Computed values

Cd4SSe2Te (P4mm) by PBEsol => stiffness matrix element C33 50.35 GPa, stiffness matrix element C44 22.12 GPa, polycrystalline Poisson's ratio ν (Hill average) 0.329, polycrystalline P-wave velocity 3.496 km s⁻¹, transverse sound velocity vt of the polycrystalline aggregate 1.764 km s⁻¹, Debye temperature from elastic constants 206.6 K
TiIrAs (F-43m), on the lattice of TiCoAs by B1WC => calculated energy gap 2.00 eV
Pt2CdAl (P4/mmm) by PBEsol+SOC => electronic DOS in a window of about ±0.2 eV centered on the Fermi energy 0.294 states/eV per atom
TlCaRhI6 (P312) by HSE06 => calculated direct gap Eg,dir 2.426 eV
CsAlSi (P-6m2) by r2SCAN => hole effective mass mh* harmonically averaged over directions 0.562 m_e
ScAlGa (I4/mmm) by r2SCAN => V/N 18.2 A^3/atom
HfTiGe2Te2 (P4mm) by HSE06 => bulk modulus 102 GPa
alpha-Ti (P63/mmc), +0.5% uniaxial strain along [11-20] by r2SCAN => V/N 17.3 A^3/atom [lab value: unstrained Ti (P63/mmc): volume 17.66 Å³/atom (diffraction)]
Zr3PdPt2Zn3In3 (Imm2), pressure: 5 GPa by PET-OMAD-S (machine-learned potential) (remark: without LO-TO splitting) => highest phonon wavenumber at q = 0 (without LO–TO splitting) 219 1/cm
InGa2B2As5 (R3m) by optB88-vdW (remark: doubtful: it includes the strain energy of another functional's geometry) => E_f 0.08 eV/atom
Na2ScBO4 (I-4) by SevenNet-0 (machine-learned potential) => E_f -2.47 eV/atom
Mg6AgSn (P4/mmm) by SevenNet-l3i5 (machine-learned potential) => E_f -0.10 eV/atom
MgPbSn2Te4 (P2/m) by HSE06 (remark: doubtful: it includes the strain energy of another functional's geometry) => E_f -0.47 eV/atom
BaMgSi (P4/nmm) by LAK => V/N 28.6 A^3/atom [lab value: volume 27.88 Å³/atom (diffraction)]
ZnMoN2 (P6_3/mmc), biaxially strained by -1.5% in the (10-10) plane by HSE06 => wavenumber of the lowest-lying optical phonon at the Brillouin zone centre (negative if imaginary) 84.85 1/cm
B3 BeSe, shear strain of +4.5% between the [001] and [110] directions by HSE06 => calculated energy gap 3.32 eV [lab value: unstrained BeSe (adamantine, F-43m): band gap 4.3 eV (300 K)]
SrCaZnGa (Amm2) by r2SCAN => V/N 28.4 A^3/atom
ordered Ta0.8Nb0.2 (R-3m) by OFR2 => V/N 17.8 A^3/atom
Li4IClBr2 (I-4) by vdW-DF-cx => bulk modulus 18 GPa
SnCdTe2 (P3m1), -1.5% biaxial strain in the (0001) plane by rVV10 => wavenumber of the lowest-lying optical phonon at the Brillouin zone centre (negative if imaginary) 13.95 1/cm
MnGa12 (Im-3) by PBEsol => bulk modulus 76 GPa
Ag3Al5 (Pmm2) by r2SCAN => V/N 16.4 A^3/atom
Sr2ZnGa3Al4 (P-4m2) by PET-OMAD-S (machine-learned potential) => stiffness matrix element C44 18.30 GPa, polycrystalline Poisson's ratio ν (Hill average) 0.308, polycrystalline P-wave velocity 4.353 km s⁻¹, transverse sound velocity vt of the polycrystalline aggregate 2.294 km s⁻¹, Debye temperature from elastic constants 279.0 K
Mn2Co3Al (Cmmm) by rev-vdW-DF2 (remark: doubtful: it includes the strain energy of another functional's geometry) => E_f -0.22 eV/atom
CoNiGe2Si2 (R-3m) by r2SCAN => electrical resistivity at 300 K 9.2 μΩ cm
MoIr2Al (P4/mmm) by r2SCAN => wavenumber of the lowest-lying optical phonon at the Brillouin zone centre (negative if imaginary) 114.1 1/cm
Nb2V3Al (R-3m) by r2SCAN => lattice parameter a 4.908 Å, c-axis length 13.13 Å, ρ 6.650 g/cm^3, mean nearest-neighbour distance 2.623 Å, mean nearest-neighbour (NN) distance of niobium for a coordination number of 16 3.000 Å
Pb2SnZnSe4 (Pm) by PBEsol => V/N 30.0 A^3/atom
TiC (Immm), in the TiB lattice by PBEsol => calculated energy gap 0.00 eV
LiGeNO (Pmmn) by PBEsol => wavenumber of the lowest-lying optical phonon at the Brillouin zone centre (negative if imaginary) 182.7 1/cm
GaAl2P2Sb (I-4m2), -2.4% uniaxial strain along [001] by LDA => calculated energy gap 0.85 eV
Ba3Ga4O9 (R-3m) by r2SCAN => E_f -2.35 eV/atom